DFT results

formula, symmetry, system, experimental value, functional, remark, result
NbTiS4, P-6m2, -, -, PBE+D3(BJ), -, density of states N(E) averaged over approximately EF ± 0.2 eV 0.532 states/eV per atom
Mo2SSe2Te, "P3m1, no. 156", under biaxial strain of -1.6% in the (0001) plane, -, MACE-MPA-0+D3(BJ) (machine-learned potential), -, strain energy 6.581 meV/atom; average in-plane stress (tensile positive) -3.353 GPa
Ga2TeSe, -, "sheet, +2% uniaxial strain along a shortest lattice vector", -, r2SCAN, doubtful, VBM depth below vacuum 5.89 eV
Mg2PBr, "R3m, no. 160", -, -, PBE+D3(BJ), -, C33 36.36 GPa; C44 8.23 GPa; Voigt-Reuss-Hill Poisson ratio ν_VRH 0.341; longitudinal wave speed cL in a polycrystal 4.339 km/s; transverse acoustic velocity vT in polycrystalline form 2.131 km/s; θD from elastic constants 239.1 K
Ga4Al2N3As3, "P3m1, no. 156", -, -, SevenNet-l3i5 (machine-learned potential), without LO-TO splitting, highest Γ-point phonon frequency 556 cm⁻¹
ordered Ge0.75Si0.25, "P-4m2, no. 115", -, -, PBE, -, cell parameter a 4.021 Å; unit-cell parameter c 5.686 Å; mass per unit volume 4.444 g/cm3; average nearest-neighbor distance 2.452 Å
Pt3Se4Te2, P3m1, -1% biaxial strain in the (0001) plane, -, rev-vdW-DF2, -, ε⊥ (normal to the (0001) plane) 1.519 %
Hf3NbN4, P4/mmm, -, -, MACE-MPA-0 (machine-learned potential), -, G_VRH 120.3 GPa; Young's modulus (Voigt–Reuss–Hill average) 316.4 GPa; C11 449.1 GPa; C12 247.6 GPa; C13 165.3 GPa; C33 518.9 GPa
LiBO2, I-42d, -1.5% uniaxial strain along [001], unstrained LiBO2 (P21/c): volume 9.26 Å³/atom (diffraction), PET-OMAD-S (machine-learned potential), -, cell volume per atom 7.1 Å^3/atom
TaW2Nb2, I4/mmm, on the lattice of TaW2Mo2, -, LDA, -, density of states N(E) averaged over approximately EF ± 0.2 eV 0.647 states/eV per atom
Cu4BiAs3S4, "Pm, no. 6", under biaxial strain of -1.6% in the (001) plane, -, PBEsol, -, strain energy 3.871 meV/atom; average in-plane stress (tensile positive) -1.800 GPa
CuIn5S4Se4, "Cmm2, no. 35", -, -, PET-OMat-S+D3(BJ) (machine-learned potential), -, lowest optical phonon frequency at Γ (imaginary shown as negative) 38.35 cm⁻¹
ordered Ta0.5Nb0.5Mo, "P2/m, no. 10", -, -, SevenNet-l3i5 (machine-learned potential), -, G_VRH 44.56 GPa; Young's modulus (Voigt–Reuss–Hill average) 125.3 GPa; Voigt-Reuss-Hill Poisson ratio ν_VRH 0.406; longitudinal wave speed cL in a polycrystal 4.972 km/s; transverse acoustic velocity vT in polycrystalline form 1.978 km/s; θD from elastic constants 259.6 K
SbScAl2O6, "R3, no. 146", -, -, r2SCAN, -, harmonic mean of the directional hole effective masses 1.500 m₀
ordered Al0.75In0.25P, "P-43m, no. 215", -, -, PBEsol, -, me* 0.46 m₀
MgTi2O4, Fd-3m, "+2% biaxial strain in the (001) plane, other dimensions held", -, r2SCAN, -, density of states N(E) averaged over approximately EF ± 0.4 eV 0.453 states/eV per atom; spin polarization around the Fermi energy 84.53 %; largest on-site spin moment 0.844 μB; strain energy 9.688 meV/atom; average in-plane stress (tensile positive) 7.301 GPa
ordered Ge0.75Sn0.25, "R3m, no. 160", [11-20] axis strained uniaxially by -3%, -, PBE, -, density of states N(E) averaged over approximately EF ± 0.2 eV 0.075 states/eV per atom; strain energy 6.758 meV/atom; uniaxial stress σ (positive in tension) -2.662 GPa
InNbS4, P-6m2, +1% uniaxial strain along [11-20], -, PBE+D3(BJ), -, average lateral strain -0.427 %
MnFe3B4, "Pm, no. 6", under biaxial strain of -2% in the (001) plane, -, LDA, -, density of states N(E) averaged over approximately EF ± 0.2 eV 0.664 states/eV per atom; spin polarization around the Fermi energy -63.78 %; largest on-site spin moment 1.525 μB
Mo3SiC4, "P-43m, no. 215", -, -, LDA, doubtful: it includes the strain energy of another functional's geometry, enthalpy of formation 0.47 eV/atom
ZrNbCN, "P4mm, no. 99", under biaxial strain of +3% in the (001) plane, -, PBE, -, cell parameter a 3.317 Å; unit-cell parameter c 18.00 Å; mass per unit volume 7.050 g/cm3; average nearest-neighbor distance 2.231 Å; shortest bond length from N to its first coordination sphere 2.216 Å; longest N–neighbour distance in the first coordination sphere 2.346 Å
CdAl2HfO6, P-3m1, "+3% biaxial strain in the (0001) plane, other dimensions held", -, PBE, without LO-TO splitting, highest Γ-point phonon frequency 873 cm⁻¹
KLiTa2O6, R32, -, -, PBEsol, -, computed Eg^dir 2.523 eV
Mn6GeSi, P4/mmm, -, -, PET-OMat-S (machine-learned potential), not the ground state, bulk modulus 143 GPa